DFT results

Crystal; Symmetry; System; Method; Remark; Result; expt.
Zr2TiNi4Sb4; I-42m, #121; bismuth substitutional on antimony (BiSb) (site 1 of 2), 1 out of 12; TASK; -; "calculated widest gap near the Fermi level 0.740 eV; calculated gap between filled and empty levels 0.740 eV"; -
ordered PtSe1.5Te0.5; P2/m, #10; neutral tellurium vacancy (VTe), simulation box of 24 atoms; HSE12; -; density of states within about 0.4 eV of the Fermi level 0.217 states/eV per atom; -
MgZrN2; I41/amd, #141; (101) facet, t_film = 8.0 Å; DFT-HSE06; -; calculated smallest direct gap 2.707 eV; -
YRuAl11; P-1; -; HISS; -; density of states within about 0.4 eV of the Fermi level 0.329 states/eV per atom; -
ordered W0.4Mo0.6S2; Cm, #8; -; N12; -; calculated smallest direct gap 1.418 eV; W0.4Mo0.6S2 (alloy, P63/mmc): optical gap 1.83 eV (film, 5.2 nm, A exciton peak in optical transmission)
HfTiSi; P4/nmm, #129; -; DFT-r2SCAN; -; calculated band gap 0.00 eV; -
MgRuO4; P2/c, #13; -; DFT-r2SCAN; -; volume 10.6 Å³/atom; -
Mg4In3Ga2; -; (110) film, around 8 Å in thickness, indices relative to the ordered structure's axes, outermost In exchanged for Cd; DFT (LDA); -; work function 3.94 eV; -
Zr2ZnN; R-3m; (11-20) surface, 8.1 Å film; PET-OMat-S (machine-learned potential); -; surface energy 1.75 J/m2; -
LaAg3Al; I4mm, #107; (100) facet, t_film = 8.6 Å; DFT (LDA); -; work function 3.86 eV; -
SnInSbTe4; R3m, #160; sheet, number of layers: 1; rev-vdW-DF2; doubtful; electron affinity 5.04 eV; -
CdHg2S3; Cmc21, #36; (100) facet, t_film = 12.4 Å; DFT-r2SCAN; -; electron affinity 4.04 eV; -